Simulation summary

## (103)-oriented stannite Cu2HgGeTe4 surface [I-42m]
r2SCAN+rVV10 results
surface formation energy: 0.51 J m⁻²

## (001)-oriented Cr3Rh7 surface [C2/m]
r²SCAN results
E_vac − E_F: 4.25 eV

## Ra3Y4O9 [R32]
MPB, on r2SCAN with the gap of HSE06 results
shortest wavelength with anomalous dispersion in a waveguide: 641 nm

## LuBiO3 [R3c]
HSE06 results
calculated electronic band gap: 4.20 eV

## CuGa3P2Se2 [P-4m2]
r²SCAN results
net magnetization: 0.00 μB/atom

## Sc2MoO6 [P321], gap: own, wavelength: 589, thickness: 500
r2SCAN with independent particles and r2SCANh's gap, at long wavelengths results
static refractive index in the independent-particle approximation: 2.323
long-wavelength birefringence in the independent-particle approximation: 0.039

## ThOTe (thorium oxide telluride) [P4/nmm]
HSEsol results
calculated electronic band gap: 0.64 eV
observed: optical gap 1.45 eV (at an unstated temperature, by optical absorption, on a single crystal)

## 2H-silver aluminium oxide
a photodiode's simulation (drift-diffusion, with HSE06's gap and AMSET on r2SCAN's bands) results
photodetector bandwidth: 3.88 GHz
efficiency-bandwidth product: 3.88 GHz
saturation current density J_sat: 193.2 A/cm²
quantum efficiency at a wavelength of 193 nm: 100 %

## α-anhydrous magnesium sulfate
r²SCAN results
net magnetization: 0.00 μB/atom

## Cs2RuO4 [Pnma]
r²SCAN results
mean atomic volume: 22.6 Å^3/atom

## sulvanite-type copper niobium sulfide
HSEsol results
mean atomic volume: 20.5 Å^3/atom
observed: volume 20.80 Å³/atom (294 K, diffraction)

## LaNiIn4 [Cmcm], (150) surface, no spin
r2SCAN+rVV10 results
surface formation energy: 1.07 J m⁻²

## AlTa2Se6 [C2/m]
r2SCAN+rVV10, with independent particles results
thin-film extinction coefficient (k) at λ = 365 nm: 0.90
real part of the film's complex refractive index at 365 nm: 2.44

## Ca3Zn3Te2O12 garnet
r2SCANh results
calculated electronic band gap: 4.06 eV

## cubic spinel cadmium indium oxide
phonons at Γ and the response to a field (r2SCAN) results
ε_static as supplied to AMSET: 10.3
effective polar-optical-phonon (POP) energy: 61 meV

## Sc5SiTe4 [I4/m]
r2SCAN+rVV10 results
remark: the magnetic order is undecided
net magnetization: 0.07 μB/atom

## CuTaO3 [C2/m]
DD-r2SCANH with spin-orbit coupling results
calculated electronic band gap: 3.38 eV
observed: CuTaO3 (R-3c): band gap 2.23 eV (powder, diffuse reflectance)

## CaAs2P [P-1]
r²SCAN results
mean atomic volume: 22.4 Å^3/atom

## (10-10)-oriented Co2Al surface [P-3m1]
r²SCAN results
surface formation energy: 2.46 J m⁻²

## La4SnBi2 [I-42d]
PBEsol results
calculated electronic band gap: 0.00 eV

## BaMo4(PO4)6 [P1]
r2SCAN+U results
ΔE_f: -2.44 eV per atom

## CuIn2Se4 [I-4]
r²SCAN results
minimum over directions of the phonon-limited resistivity ρ at room temperature (r2SCAN, with SOC correction if any): 65.91 μΩ·cm

## Re2N [P63/mmc]
the bands' velocities (r2SCAN, with PBEsol's spin-orbit correction) results
r2SCAN plasma frequency: 5.23 eV

## ZnGa2SnP4 [I-42m]
HSE06 with spin-orbit coupling where it matters, over all directions results
electron effective mass: 0.58 m₀

## KTa3O8 [P21/c], temperature: 300, mass of: K, mass: 23.0
Boltzmann equation in r2SCAN, with K's mass set to 23 results
share of κ_lat due to interband phonon tunnelling at room temperature (r2SCAN, Boltzmann equation, mass substitution on one element): 26.73 %
four-phonon scattering fraction for heat-carrying modes at room temperature from the Boltzmann transport equation with r2SCAN and an altered atomic mass for one element: 8.6 %
Λ_50 at room temperature (phonon BTE, r2SCAN, mass of one element changed): 17.5 nm
r2SCAN phonon thermal conductivity in the a direction at room temperature from Boltzmann transport theory with one element's mass artificially altered: 1.63 W/m-K
κ_L along b at room temperature (r2SCAN, phonon BTE, modified mass for one element): 3.28 W/m-K
phonon thermal conductivity in the c direction at room temperature from the BTE with r2SCAN force constants and one element assigned a different mass: 1.49 W/m-K

## Sr2Mg3H10 [C2/m]
r2SCAN with independent particles and HSE06's gap, at long wavelengths results
long-wavelength birefringence in the independent-particle approximation: 0.016
static refractive index in the independent-particle approximation: 1.94

## Mn3SiC [Cmcm]
a learned potential, harmonic, on a structure that the potential relaxed and DFT didn't results
lowest Γ-point optical phonon frequency from a machine-learned potential (negative if imaginary): 135 cm⁻¹
highest Γ-point phonon frequency without LO-TO splitting (machine-learning potential): 652 cm⁻¹
lowest phonon frequency at cell-doubling wavevectors from a machine-learning potential (negative if imaginary): 76 cm⁻¹
wavenumber of the largest imaginary mode from a machine-learned force field (written as negative, 0 if absent): 0 cm⁻¹
MLIP maximum phonon frequency: 654 cm⁻¹
MLIP-predicted mean phonon wavenumber: 311 cm⁻¹

## (100)-oriented Zr5AlPb2 surface [I4/mcm]
r²SCAN results
surface formation energy: 1.45 J m⁻²

## Ca2ZrO4 [Pbam]
r2SCAN+rVV10 results
mass per unit volume: 4.26 g/cm^3
energy relative to competing phases: -6 meV atom⁻¹
cohesive energy E_c: 6.67 eV per atom

## LaMg4Zn2 [Cmmm]
r²SCAN results
net magnetization: 0.00 μB/atom

## PdTeBr2 [P-1]
r2SCAN+rVV10 results
G-modulus: 12 GPa
elastic modulus (E): 31 GPa

## Mg3Se2S [Cc]
HSE06 results
aa component of the lattice thermal conductivity tensor at room temperature (phonon Boltzmann equation, DFT-HSE06): 13.18 W/m-K
lattice thermal conductivity along the b axis at room temperature from the Boltzmann transport equation with HSE06: 11.03 W/m-K
BTE-predicted c-direction phonon thermal conductivity κ_ph at room temperature in HSE06: 13.07 W/m-K
MFP below which phonons contribute 50% of κ_lat at room temperature (HSE06, BTE): 133.4 nm
average isotopically pure lattice thermal conductivity at room temperature (BTE, HSE06): 12.87 W/m-K
relative contribution of four-phonon processes to the scattering of heat-carrying modes at room temperature, from the Boltzmann transport equation with HSE06: 9.7 %